First-principles data

## WC-type RuB
r²SCAN+SOC results
remark: doubtful: it includes the strain energy of another functional's geometry
formation energy: -0.36 eV per atom

## La2PtAuGe4 (space group P-1)
r²SCAN results
formation energy: -0.87 eV per atom

## Zn5Pd6Hf (space group #65)
GGA-PBEsol results
formation energy: -0.61 eV per atom

## Ni2Y2Se (space group #166)
PET-OMat-S (machine-learned potential) results
formation energy: -0.99 eV per atom

## AlGaPdLa (space group #160)
OFR2 results
remark: doubtful: it includes the strain energy of another functional's geometry
formation energy: -0.74 eV per atom

## AlPdRhZr (space group #119)
PET-OMat-S (machine-learned potential) results
formation energy: -0.85 eV per atom

## CuFeHf2 (space group #123)
r²SCAN results
formation energy: -0.14 eV per atom

## Sc2Rh4Pt2B (space group I4/mmm)
HSE results
remark: doubtful: it includes the strain energy of another functional's geometry
formation energy: -1.06 eV per atom

## K2Se5 (space group #12)
PET-MAD-S 1.6 (machine-learned potential) results
formation energy: -0.71 eV per atom

## W2Ta5 (space group #166)
HSE results
remark: doubtful: it includes the strain energy of another functional's geometry
formation energy: -0.07 eV per atom

## Pd4Sr2As3 (space group #119)
GGA-PBEsol results
formation energy: -0.82 eV per atom

## SrTe (space group #194)
GGA-PBEsol results
formation energy: -1.67 eV per atom

## UPTe (space group #139)
rVV10 results
remark: doubtful: it includes the strain energy of another functional's geometry
formation energy: -0.72 eV per atom

## ordered SrYAuSe0.5S2.5 (space group #6)
HSE results
formation energy: -1.69 eV per atom

## ordered Rb2Al0.5InGa0.5As2O (space group #1)
GGA-PBEsol results
formation energy: -0.87 eV per atom

## LiNaRbAsCl6 (space group #146)
AM05 results
remark: doubtful: it includes the strain energy of another functional's geometry
formation energy: -1.36 eV per atom

## Cs3Ag2Cl3Br2 (space group I4/mmm)
r²SCAN results
formation energy: -1.55 eV per atom

## LaMnTiGe2 (space group I-4m2)
MACE-MPA-0 (machine-learned potential) results
formation energy: -0.62 eV per atom

## Na2LiRhH6 (space group Fm-3m)
DFT-LDA results
formation energy: -0.49 eV per atom

## AlNb4SiC2 (space group #187)
GGA-PBEsol results
formation energy: -0.62 eV per atom

## Al2GeO5 (space group Pnnm)
LAK results
remark: doubtful: it includes the strain energy of another functional's geometry
formation energy: -2.81 eV per atom

## Y2Pd4Sn (space group R-3m)
TM results
remark: doubtful: it includes the strain energy of another functional's geometry
formation energy: -0.78 eV per atom

## ordered Ta1.25Nb0.75C (space group #8)
vdW-DF3-opt2 results
remark: doubtful: it includes the strain energy of another functional's geometry
formation energy: -0.62 eV per atom

## Co3Mo (space group #59)
HSE results
remark: doubtful: it includes the strain energy of another functional's geometry
formation energy: 0.27 eV per atom
expt.: Co3Mo (P63/mmc): formation enthalpy -21.2 kJ/mol (298 K, solid-electrolyte emf data)